crystal  symmetry  case  theory  result  measured
dhcp silver  -  uniaxial strain ε = -0.75% along [1-100]  MACE-MPA-0 (machine-learned potential)  volume 18.0 Å3/atom  unstrained Ag (P63/mmc): volume 18.04 Å³/atom (diffraction)
CsLiTa2O6  Fm-3m  -  MACE-MPA-0 (machine-learned potential)  formation enthalpy -2.60 eV per atom  -
TaSiC2  P3m1  -  PET-MAD-S 1.6 (machine-learned potential)  lowest zone-center optical phonon frequency (negative if imaginary) 86.17 cm⁻¹  -
indium monotelluride (InTe)  -  nanosheet  PBE0@PBE  E_vac − E_CBM 3.22 eV  -
GaB7N8  Imm2  -  r2SCAN+D3(BJ)  hole effective mass (harmonic mean over directions) 0.784 m_e  -
andalusite (Al2SiO5)  -  ε_biax = -1.5% in the (001) plane  rigid-ion Morse (force field)  energy difference ΔE with respect to the unstrained lattice 3.794 meV atom⁻¹; direction-averaged in-plane stress σip (positive for tension) -3.908 GPa  -
YAlSe3  R3c  -  GGA-PBE  volume 24.7 Å3/atom  -
lead zirconium titanium oxide (Pb3ZrTi2O9)  Cm  ε_biax = -0.5% in the (001) plane  GGA-PBEsol  hole effective mass (harmonic mean over directions) 0.514 m_e; energy difference ΔE with respect to the unstrained lattice 0.593 meV atom⁻¹; direction-averaged in-plane stress σip (positive for tension) -1.112 GPa  -
GaInSeTe  -  nanosheet, +2.4% in-plane biaxial strain  GGA-PBE  calculated minimum vertical band gap 0.614 eV  -
rubidium cadmium fluoride (RbCdF3)  Pm-3m  -  DFT-LDA  formation enthalpy -2.59 eV per atom  -
MgGeSi2P4  I-4  -  DFT-LDA  N(E) within ~0.2 eV of EF 0.228 states/eV per atom  -
TaNbMo2 intermetallic  Pmmm  shear strain of +4.5% between the [010] and [001] directions  PET-OMat-S (machine-learned potential)  energy difference ΔE with respect to the unstrained lattice 9.126 meV atom⁻¹; shear stress 3.933 GPa  -